Calculations on TaVN₂ in P6̄m2 (under 6 GPa pressure) with LDA yield a volume per atom of 9.2 A^3/atom.
With LDA, we obtain for moncheite (platinum ditelluride) a volume per atom of 23.8 A^3/atom. Measurements on PtTe2 (P-3m1) find a volume of 24.43 Å³/atom (diffraction).
With r2SCAN, we obtain for Nb2CN in Imm2 (-1.5% biaxial strain in the (010) plane) a volume per atom of 11.1 A^3/atom.
With PET-OMAD-S (machine-learned potential), we obtain for TiTaGe2Si2 in F222 a volume per atom of 14.9 A^3/atom.
With MACE-MPA-0 (machine-learned potential), we obtain for TaNb₃CN₃ in R3m a volume per atom of 11.1 A^3/atom.
Calculations on InGaTe2 in I4/mcm (+0.8% uniaxial strain along [001]) with PBE yield a volume per atom of 31.0 A^3/atom.
Calculations on W₃Hf₅Si₆Ge₂ in Pmm2 with PET-OMAD-S (machine-learned potential) yield a volume per atom of 16.5 A^3/atom.
With PBE+D3(BJ), we obtain for NbPt₃Se₈ in P2/m a volume per atom of 20.8 A^3/atom.
Calculations on ordered GaTe₀.₅Se₀.₅ in P4/mmm with LDA yield a volume per atom of 21.9 A^3/atom.
With PET-OMat-S (machine-learned potential), we obtain for yttrium nickel borocarbide in I4/mmm ((001)-plane biaxial strain: -1%) a volume per atom of 10.7 A^3/atom.
With PBE, we obtain for InGa₃N₂Sb₂ in R3m a volume per atom of 21.4 A^3/atom.
Calculations on lithium metatitanate in Immm with PBE yield a volume per atom of 8.8 A^3/atom. When Li2TiO3 (C2/c) is measured, the volume is 8.86 Å³/atom (diffraction).